Simulation summary

Compound & Symmetry & System & Functional & Remark & Result & measured \\
\hline
wurtzite AlN & P63mc & on the lattice of GaN & r2SCAN meta-GGA & without LO-TO splitting & highest Γ-point phonon frequency 673 cm^-1 & AlN (F-43m): highest zone-centre phonon 646 cm⁻¹ (film, infrared spectroscopic ellipsometry) \\
In$_2$Ga$_2$N$_3$As & P3m1, no. 156 & under an applied pressure of 3 GPa & DFT-LDA & doubtful: the k-mesh, or the interpolation on it, may be too coarse & density of states within about 0.2 eV of the Fermi energy 0.206 states/eV per atom & - \\